SnPtS2Te2 in Imm2 (-1% uniaxial strain along [010]) was studied in r2SCAN, where its lattice constant a equals 7.673 Å, its lattice constant b equals 7.764 Å, its lattice constant c equals 10.69 Å, its density equals 6.602 g/cm³, its mean distance to the nearest neighbour equals 2.560 Å and its shortest distance from Sn to its first shell of neighbours equals 2.593 Å.

Within SCAN+rVV10, Sb2Te3 in P-3m1 (+2% uniaxial strain along [1-100]) is found to have a calculated smallest direct gap of 0.148 eV.

Within PBEsol, Hf$_4$Mn in I4/m is found to have a bulk modulus of 121 GPa.

Nb$_2$Ti$_3$Si$_4$ in P2$_1$/c was studied in PET-OMAD-S (machine-learned potential), where its formation energy equals -0.84 eV/atom.

Within PBEsol, MoRuCo in P2$_1$/m is found to have a density of 11.01 g/cm³, a mean distance to the nearest neighbour of 2.554 Å, a lattice constant a of 4.582 Å, a lattice constant b of 4.185 Å, a lattice constant c of 4.625 Å and a β of the conventional cell of 119.4 °.

When unstrained SiO2 (P42/mnm) is measured, the optical gap is 8.75 eV (single crystal, 290 K, optical absorption threshold). Within HSE06, β-tridymite silicon dioxide in P6$_3$/mmc ([1$\bar{1}$00]–[0001] shear strain: +1.2%) is found to have a calculated smallest direct gap of 7.185 eV, an energy relative to the unstrained cell of 0.375 meV/atom and a shear stress of 0.592 GPa.

Within LDA, NaAu$_3$MnTe$_4$ in P$\bar{4}$3m is found to have a spin polarisation near the Fermi level of 43.41 % and a largest spin moment on one atom of 3.389 μB.

Mg$_4$LaAl$_3$ in P4/mmm was studied in HSE06, where its density of states within about 0.2 eV of the Fermi level equals 0.334 states/eV per atom, its shear modulus (Hill average) equals 30.54 GPa, its Young's modulus (Hill average) equals 75.95 GPa, its elastic constant C11 equals 85.93 GPa, its elastic constant C12 equals 30.25 GPa and its elastic constant C13 equals 30.97 GPa.